formula, space group, system, functional, remark, result, experiment
Cr5FeIr2N2, I4/mmm, -, hybrid DFT (HSE06), -, density of electronic states g(E) within roughly 0.4 eV on either side of the Fermi level 0.442 states/eV per atom; degree of spin polarisation around EF 32.83 %; highest spin magnetic moment among all atomic sites 3.462 μ_B, -
PtNiCu2, I4/mmm, -, hybrid DFT (HSE06), -, density of electronic states g(E) within roughly 0.2 eV on either side of the Fermi level 0.435 states/eV per atom, -
RbTlIn2Cl4, P2/m, "+3.6% biaxial strain in the (010) plane, other dimensions held", DFT (r2SCAN), -, "lowest q = 0 optical phonon frequency ν_opt (minus sign if imaginary) -63.44 cm⁻¹; mean high-frequency relative permittivity 3.579; n_avg (long-wavelength limit, mean over directions) 1.892", -
FrRbK2OBr2, I4mm, -, DFT (LDA), -, formation enthalpy -1.7 eV/atom, -
YScCu2O2Se2, P4mm, -, SevenNet-0+D3(BJ) (machine-learned potential), -, formation enthalpy -2.0 eV/atom, -
TaMo5, Cmmm, -, DFT (r2SCAN), -, volume 16 Å3/atom, -
BaMnSnSb, Cmcm, -, rMS-RPBEl, doubtful: it includes the strain energy of another functional's geometry, formation enthalpy -0.5 eV/atom, -
CaZn2Ag2, I4/mmm, -, HSEsol+SOC, -, calculated VBM–CBM gap 0.0 eV, -
SrCuGa3, I4mm, -, DFT (PBEsol), -, lowest q = 0 optical phonon frequency ν_opt (minus sign if imaginary) 83.64 cm⁻¹; e-ph resistivity at 300 K (I ∥ ab) 11.40 micro-ohm cm; phonon-limited resistivity along the c axis at 300 K 14.83 micro-ohm cm; λe-ph 0.418; 300 K electron mean free path 10.02 nm, -
ordered BeSe0.4Te0.6, I-4m2, -, DFT (PBEsol), -, directionally averaged hole effective mass (harmonic mean) 0.319 m₀; VRH shear modulus G 44.88 GPa; VRH Young's modulus 110.0 GPa; elastic stiffness constant C11 134.5 GPa; elastic stiffness constant C12 22.19 GPa, -
YLuV2O8, I-4, on the lattice of LuInV2O8, DFT (PBEsol), -, average nearest-neighbour interatomic distance 1.811 Å; mean distance d_avg of the 8 nearest atoms from the Y site 2.313 Å, -
Gd3RbNa2S6, C2/m, -, SevenNet-0 (machine-learned potential), without LO-TO splitting, highest Γ-point phonon frequency 266 cm⁻¹, -
ZrMn3CoCu, R3m, -, DFT (PBEsol), -, net magnetic moment μ 0.2 Bohr magnetons per atom, -
Cs3Ag2I, P4/mmm, -, DFT (PBEsol), -, VRH shear modulus G 6.63 GPa; VRH Young's modulus 16.37 GPa; elastic stiffness constant C11 18.57 GPa; elastic stiffness constant C12 6.67 GPa; elastic stiffness constant C13 6.84 GPa, -
BePb2S3, Immm, -, DFT (r2SCAN), -, lowest q = 0 optical phonon frequency ν_opt (minus sign if imaginary) -273.1 cm⁻¹, -
Li2Ni4AsP3, Amm2, -, DFT (r2SCAN), -, B0 120 GPa, -
Al2BAs3, P3m1, "+1% uniaxial strain along [0001], other dimensions held", hybrid DFT (HSE06), -, calculated VBM–CBM gap 1.2 eV, -
Y2Zn, I4/mcm, -, r2SCAN+rVV10+SOC, -, volume 27 Å3/atom, -
HfCuAg3Zn, R3m, -, PET-OMat-S (machine-learned potential), -, volume 17 Å3/atom, -
In4SnO8, C2/m, -, DFT (r2SCAN), without LO-TO splitting, highest Γ-point phonon frequency 715 cm⁻¹, -
PdCu4, I4/m, -, AM05, -, density of electronic states g(E) within roughly 0.2 eV on either side of the Fermi level 0.322 states/eV per atom, -
Cu2HgPbS4, I-42m, -, DFT (PBEsol), -, B0 69 GPa, -
MoP, P-6m2, -1% biaxial strain in the (11-20) plane, PET-OMat-S (machine-learned potential), -, lowest q = 0 optical phonon frequency ν_opt (minus sign if imaginary) 383.7 cm⁻¹, -
LiYTe2, P4/mmm, -, PET-OMat-S (machine-learned potential), -, formation enthalpy -1.2 eV/atom, -
MgAg2SiSe4, I-42m, -, DFT (PBEsol), -, volume 22 Å3/atom, -
HfTi2SiO8, Imm2, -, MACE-MPA-0 (machine-learned potential), -, lowest q = 0 optical phonon frequency ν_opt (minus sign if imaginary) -44.44 cm⁻¹, -
K2NaIrH6, Fm-3m, -0.8% biaxial strain in the (110) plane, DFT (LDA), -, strain energy 0.509 meV/atom; average in-plane stress (tensile positive) -0.673 GPa, -
2H-WSe2, -, at 1 GPa, HSE06+D3(BJ), -, calculated VBM–CBM gap 1.4 eV, WSe2 (P63/mmc) at ambient pressure: band gap = 1.2 eV (indirect)
PdAg, Pmmn, -, PET-OMAD-S (machine-learned potential), -, VRH shear modulus G 48.07 GPa; VRH Young's modulus 130.3 GPa; isotropic Poisson ratio (VRH) 0.355; longitudinal wave velocity of the polycrystalline aggregate 4.321 km s⁻¹; shear sound speed (polycrystalline) 2.046 km s⁻¹; elastic Debye temperature θD 274.9 K, -
Ca3SiO, Imma, -, hybrid DFT (HSE06), -, calculated VBM–CBM gap 0.5 eV, "band gap = 0.87 eV (powder, diffuse reflectance)"
B4P3Sb, Amm2, +1.5% uniaxial strain along [001], DFT (r2SCAN), without LO-TO splitting, highest Γ-point phonon frequency 784 cm⁻¹, -
In3Ga2Al2As7, I-4m2, -, DFT (r2SCAN), -, directionally averaged hole effective mass (harmonic mean) 0.139 m₀, -